{"compound": "La₃Ir₈Ag", "space_group": "R3m, no. 160", "system": "+1.5% biaxial strain in the (0001) plane, other dimensions held", "method": "PET-MAD-S 1.6 (machine-learned potential)", "strain energy per atom [meV atom⁻¹]": 9.627, "average in-plane stress (tensile positive) [GPa]": 5.305}
{"compound": "Sn₂Si₄C₃Ge₃", "space_group": "P3m1, no. 156", "method": "DFT (PBEsol)", "DOS within ~0.4 eV of E_F [states/eV per atom]": 0.116}
{"compound": "Ba₂Ag₂CS", "space_group": "P6̄m2, no. 187", "method": "DFT (PBEsol)", "remark": "doubtful", "DOS within ~0.2 eV of E_F [states/eV per atom]": 0.122}
{"compound": "ordered Sn₀.₂Si₀.₈C", "space_group": "I4̄m2, no. 119", "system": "+3% biaxial strain in the (100) plane, other dimensions held", "method": "GFN1-xTB (tight binding)", "m_h* (harmonic average over directions) [m0]": 0.807, "strain energy per atom [meV atom⁻¹]": 29.74, "average in-plane stress (tensile positive) [GPa]": 12.74}
{"compound": "InScO₃", "space_group": "R3m, no. 160", "method": "DFT-LDA", "remark": "doubtful", "m_h* (harmonic average over directions) [m0]": 0.710}
{"compound": "cubic perovskite BaZrO₃", "system": "+1.2% uniaxial strain along [111]", "method": "revPBE", "atomic volume [Å^3/atom]": 15.5, "lab value": "unstrained BaZrO3 (Pm-3m): volume 14.73 Å³/atom (diffraction)"}
{"compound": "HAlO2", "space_group": "Pmn21", "system": "at 2.5 GPa", "method": "DFT (PBE)", "lowest q = 0 optical phonon frequency ν_opt (minus sign if imaginary) [cm-1]": 275.8, "one-third of the trace of the high-frequency dielectric tensor": 3.191, "isotropically averaged refractive index n(λ → ∞)": 1.786, "lab value": "HAlO2 (boehmite, Cmcm) at ambient pressure: refractive index 1.65 (at 589 nm)"}
{"compound": "BaO₆BrCl", "space_group": "Cc, no. 9", "system": "+2.4% biaxial strain in the (010) plane, other dimensions held", "method": "DFT (PBEsol)", "mean nearest-neighbour distance [Å]": 1.720, "shortest Ba–neighbor distance in the first coordination shell [Å]": 2.772, "longest Ba–neighbour distance in the first coordination sphere [Å]": 3.035}
{"compound": "LiScV₂O₇", "space_group": "C2, no. 5", "method": "DFT (r2SCAN)", "magnetization M [μ_B/atom]": 0.00}
{"compound": "Sr₃HfTi₂O₉", "space_group": "Cmmm, no. 65", "system": "at 2 GPa", "method": "DFT (PBEsol)", "computed smallest direct gap [eV]": 2.588}
{"compound": "HfZrO4", "space_group": "Pc", "system": "-0.5% biaxial strain in the (010) plane", "method": "DFT (r2SCAN)", "atomic volume [Å^3/atom]": 11.6}
{"compound": "NbZr₂Mo₃N₆", "space_group": "P3m1, no. 156", "method": "revPBE", "remark": "doubtful", "magnetization M [μ_B/atom]": 0.05}
{"compound": "Hf₂Nb₂CrN₅", "space_group": "I4/mmm, no. 139", "system": "+2.4% biaxial strain in the (001) plane", "method": "DFT (PBEsol)", "atomic volume [Å^3/atom]": 10.9}
{"compound": "Nb₄RuAlC₂", "space_group": "P3̄m1, no. 164", "method": "DFT (r2SCAN)", "formation enthalpy [eV atom⁻¹]": -0.53}
{"compound": "Ta₂Ag", "space_group": "P3̄m1, no. 164", "method": "BLYP", "atomic volume [Å^3/atom]": 18.9}
{"compound": "Mg₃PAs", "space_group": "Pmm2, no. 25", "method": "PBE+D3", "bulk modulus B [GPa]": 53}
{"compound": "KBe₂BO₃F₂", "space_group": "R32, no. 155", "method": "DFT (PBEsol)", "atomic volume [Å^3/atom]": 11.8, "lab value": "volume 11.78 Å³/atom (diffraction)"}
{"compound": "CdZnW2O8", "space_group": "P2", "system": "+1.5% biaxial strain in the (010) plane", "method": "HSE06@PBE", "computed smallest direct gap [eV]": 4.770}
{"compound": "InGaAlP3", "space_group": "P3m1", "method": "DFT (PBEsol)", "remark": "without LO-TO splitting", "highest-frequency Γ mode without LO–TO splitting [cm-1]": 435}
{"compound": "Ba2ScNbO6", "space_group": "P4/mmm", "method": "DFT (r2SCAN)", "calculated density [g cm⁻³]": 6.001, "mean nearest-neighbour distance [Å]": 2.173, "unit-cell parameter a [Å]": 4.116, "unit-cell parameter c [Å]": 8.305, "mean bond length between the Ba site and its 12 nearest neighbours [Å]": 2.926}
{"compound": "Nb₂Se₅", "space_group": "I4/mmm, no. 139", "method": "DFT (PBE)", "atomic volume [Å^3/atom]": 40.2}
{"compound": "Mg₂PI", "space_group": "R3m, no. 160", "method": "PBE+D3(BJ)", "bulk modulus B [GPa]": 29}
{"compound": "ordered Sn₁.₅Ge₁.₅Pb₂", "space_group": "Imm2, no. 44", "method": "LAK", "DOS within ~0.2 eV of E_F [states/eV per atom]": 0.185}
{"compound": "Heusler MnCu₂In", "method": "PW91", "computed energy gap [eV]": 0.00}
{"compound": "TlGaTe2", "space_group": "P-6m2", "method": "PBE+D3", "DOS within ~0.2 eV of E_F [states/eV per atom]": 0.098}
{"compound": "In₄NPAs₂", "space_group": "I4̄, no. 82", "method": "PBE+D4", "computed energy gap [eV]": 0.00}
{"compound": "anatase HfO2", "space_group": "I41/amd", "system": "-0.5% biaxial strain in the (001) plane", "method": "HSE06@PBE", "computed energy gap [eV]": 6.36, "lab value": "unstrained HfO2 (phase not stated): band gap 5.8 eV (approximate value)"}
{"compound": "ordered Mg₀.₄Zn₀.₆O", "space_group": "I4̄m2, no. 119", "system": "-0.75% uniaxial strain along [001]", "method": "DFT-LDA", "computed energy gap [eV]": 1.30, "lab value": "Mg0.4Zn0.6O (alloy, wurtzite, P63mc): optical gap 4.35 eV (film, 298 K, direct-gap plot, excitonic edge, barrier layer, optical transmittance)"}
{"compound": "ordered LiAl₀.₂₅Ga₀.₇₅O₂", "space_group": "P1, no. 1", "system": "-1.2% biaxial strain in the (001) plane", "method": "DFT (r2SCAN)", "unit-cell parameter a [Å]": 4.920, "unit-cell edge length b [Å]": 5.304, "unit-cell parameter c [Å]": 6.399, "calculated density [g cm⁻³]": 3.897, "mean nearest-neighbour distance [Å]": 1.847, "shortest Al–neighbor distance in the first coordination shell [Å]": 1.761}
{"compound": "SnSi7C8", "space_group": "Pm", "method": "DFT (PBE)", "atomic volume [Å^3/atom]": 11.2}
{"compound": "Na₂PNO₆", "space_group": "Pm, no. 6", "method": "SevenNet-0 (machine-learned potential)", "lowest q = 0 optical phonon frequency ν_opt (minus sign if imaginary) [cm-1]": 25.52}
{"compound": "RuIr", "space_group": "P6̄m2, no. 187", "system": "-3% biaxial strain in the (0001) plane", "method": "DFT (PBEsol)", "DOS within ~0.2 eV of E_F [states/eV per atom]": 0.880, "average electron speed at the Fermi level [10⁵ m/s]": 5.972, "strain energy per atom [meV atom⁻¹]": 67.85, "average in-plane stress (tensile positive) [GPa]": -28.06}